DFT results

DFT-HSE06 predicts that GaAu<sub>2</sub>BaGe [I-4m2, No. 119] ((110)-plane biaxial strain: -1.5%) has a calculated electronic band gap of 0.0 eV.

DFT (LDA) gives NiV [P4/mmm, No. 123] a V/N of 11 Å^3/atom.

DFT-r2SCAN predicts that CaNa<sub>2</sub>GeCl<sub>6</sub> [R3, No. 146] ((0001)-plane biaxial strain: -1.5%) has a perpendicular strain ε<sub>⊥</sub> along the (0001) normal of 1.720 %.

DFT-r2SCAN predicts that AuPd<sub>4</sub> [Immm, No. 71] has a unit-cell parameter a of 2.807 Å, a unit cell dimension b of 3.919 Å, a unit-cell edge length c of 14.03 Å, a calculated density of 13.40 g cm⁻³, a mean distance to the closest neighbouring atom of 2.760 Å and a minimum first-shell coordination distance d<sub>min</sub> of Pd of 2.748 Å.

DFT-r2SCAN gives In<sub>2</sub>Pt<sub>2</sub>CdMg [P-4m2, No. 115] ((001)-plane biaxial strain: -2%) (remark: doubtful) an E(ε) − E(0) of 6.155 meV atom⁻¹.

DFT-PBEsol predicts that Zn<sub>2</sub>Ge<sub>3</sub>O<sub>8</sub> [C2/m, No. 12] has an electron effective mass m* of 0.26 m₀.

DFT-r2SCAN predicts that GaAl<sub>2</sub>Mn<sub>6</sub>V<sub>3</sub> [Immm, No. 71] (remark: doubtful) has an average distance from Al to its 8 nearest neighbors of 2.621 Å.

vdW-DF3-opt1 predicts that RhCoBaGe<sub>2</sub> [I-4m2, No. 119] has a mean density of states in a window of roughly ±0.2 eV centred on E<sub>F</sub> of 0.327 states/eV per atom.

DFT-r2SCAN gives Cd<sub>7</sub>S<sub>4</sub>Te<sub>3</sub> [R3m, No. 160] (remark: doubtful: the gap is so narrow that the bands may be inverted) an electron effective mass m* of 0.10 m₀.

DFT-r2SCAN predicts that VTiGe [P4/nmm, No. 129] (sheared by +1.2% between the [001] and [110] axes) has a mean distance to the closest neighbouring atom of 2.567 Å, a minimum first-shell coordination distance d<sub>min</sub> of V of 2.519 Å and a first-shell V bond distance (max.) of 2.583 Å.

DFT-PBEsol predicts that CaIrSn [P4/nmm] (at 1.5 GPa) has a mean density of states in a window of roughly ±0.2 eV centred on E<sub>F</sub> of 0.479 states/eV per atom.

PET-MAD-S 1.6 (machine-learned potential) predicts that SiGe4C [P3m1] (+2.25% uniaxial strain along [1-100]) (remark: without LO-TO splitting) has a top zone-centre optical mode of 639 1/cm.

DFT-PBEsol predicts that Li2PbGeS4 [I-42m] (+2.4% uniaxial strain along [001], other dimensions held) has an E(ε) − E(0) of 1.905 meV atom⁻¹ and a σ<sub>uniaxial</sub> (tensile > 0) of 1.205 GPa.

DFT-PBEsol gives BaB<sub>2</sub>GeO<sub>6</sub> [R-3, No. 148] (+1.5% strain along the [0001] axis, no transverse cell relaxation) (remark: without LO-TO splitting) a top zone-centre optical mode of 1214 1/cm.

HSE03 predicts that WV<sub>4</sub>Zr [F-43m, No. 216] has a mean density of states in a window of roughly ±0.2 eV centred on E<sub>F</sub> of 1.178 states/eV per atom.

r²SCAN+SOC predicts that Zr3CuAu2Ga3Sn3 [P-1] (-1% biaxial strain in the (010) plane) has a mean density of states in a window of roughly ±0.4 eV centred on E<sub>F</sub> of 0.383 states/eV per atom.

DFT-r2SCAN predicts that CdPb<sub>4</sub>Te<sub>2</sub>Se<sub>3</sub> [Cm, No. 8] has a calculated density of 7.685 g cm⁻³, a mean distance to the closest neighbouring atom of 2.909 Å, a unit-cell parameter a of 13.82 Å, a unit cell dimension b of 6.237 Å, a unit-cell edge length c of 9.852 Å and a lattice angle β of the conventional cell of 133.2 deg.

DFT-r2SCAN predicts that AgAcOSe [P4/nmm, No. 129] (+1.5% biaxial (110) strain at constant perpendicular cell length) has a static ε<sub>r</sub> of 22.

DFT-PBEsol gives FeZn3Te4 [P-42m] a polycrystalline transverse sound velocity of 1.913 km/s and a Debye temperature from elastic wave velocities of 211.2 K.

SCAN gives ZnCd<sub>2</sub>MgTe<sub>4</sub> [Cm, No. 8] (remark: doubtful: it includes the strain energy of another functional's geometry) a ΔE<sub>mix</sub> vs. Cm Cd<sub>3</sub>ZnTe<sub>4</sub> and Cm Mg<sub>3</sub>ZnTe<sub>4</sub> of 0.261 meV atom⁻¹.

optB88-vdW+U gives zinc indium selenide (ZnIn<sub>2</sub>Se<sub>4</sub>) [P-42m, No. 111] (+2% biaxial (001) strain at constant perpendicular cell length) a calculated E<sub>g</sub>^dir of 0.717 eV. Experimentally, unstrained ZnIn2Se4 (alloy, I-42m) has a smallest direct gap of 1.82 eV.

DFT-PBEsol predicts that AgNi<sub>3</sub>Co<sub>2</sub> [P4/mmm, No. 123] ((001)-plane biaxial strain: +0.75%) has a mean density of states in a window of roughly ±0.2 eV centred on E<sub>F</sub> of 1.064 states/eV per atom, a degree of spin polarisation around E<sub>F</sub> of -71.99 %, a max. atomic spin moment m<sub>s</sub> of 1.757 μ_B, an E(ε) − E(0) of 0.969 meV atom⁻¹ and a mean biaxial stress (tension positive) of 1.618 GPa.

DFT-r2SCAN gives SnCdAgNaO<sub>4</sub> [I-4, No. 82] a V/N of 16 Å^3/atom.

PET-OMat-S (machine-learned potential) predicts that GaCuMg<sub>4</sub> [I422, No. 97] has an arithmetic mean of the Voigt and Reuss shear moduli of 19.27 GPa, an isotropic Young's modulus in the Voigt–Reuss–Hill (VRH) scheme of 51.56 GPa, an elastic stiffness constant C<sub>11</sub> of 67.35 GPa, an elastic stiffness constant C<sub>12</sub> of 48.57 GPa, an elastic stiffness constant C<sub>13</sub> of 40.69 GPa and an elastic stiffness constant C<sub>33</sub> of 83.12 GPa.

MS1 predicts that ordered Cd<sub>0.5</sub>Zn<sub>0.5</sub>Te [R3m, No. 160] (sheared by +4.5% between the [1-100] and [0001] axes) has an E(ε) − E(0) of 2.953 meV atom⁻¹ and a τ of 0.738 GPa.

DFT-r2SCAN predicts that Au<sub>2</sub>RbCsBr<sub>2</sub>F<sub>4</sub> [Cm, No. 8] (remark: doubtful: it relaxed to a cell whose proportions differ from the given one's by over 8%; without LO-TO splitting) has a top zone-centre optical mode of 583 1/cm.

DFT-HSE06 predicts that NiRh<sub>2</sub>Hf [P4/mmm, No. 123] has a ΔH<sub>f</sub> of -0.8 eV atom⁻¹.

BEEF-vdW gives Al<sub>2</sub>InP<sub>2</sub>Sb [I-4m2, No. 119] (under an applied pressure of 4 GPa) a calculated electronic band gap of 1.1 eV.

DFT-PBEsol gives AlHf<sub>4</sub>C<sub>2</sub>Se [P-6m2, No. 187] (remark: without LO-TO splitting) a top zone-centre optical mode of 603 1/cm.

PET-OMat-S (machine-learned potential) predicts that Ir<sub>4</sub>CaSrGe<sub>4</sub> [Cmmm, No. 65] ((001)-plane biaxial strain: +1%) has an E(ε) − E(0) of 2.426 meV atom⁻¹ and a mean biaxial stress (tension positive) of 2.003 GPa.

DFT-r2SCAN predicts that Mg4Mn4Si3Ge [I4mm] (+1% uniaxial strain along [110]) (remark: not the ground state; doubtful: the cells may be in different spin or electronic states, so their differences needn't come from the stated change) has a magnetic moment of 1.0 μB per atom.

DFT-PBEsol predicts that Zn<sub>4</sub>SeSPo<sub>2</sub> [I-4, No. 82] (+1% axial strain in the [110] direction) (remark: without LO-TO splitting) has a top zone-centre optical mode of 284 1/cm.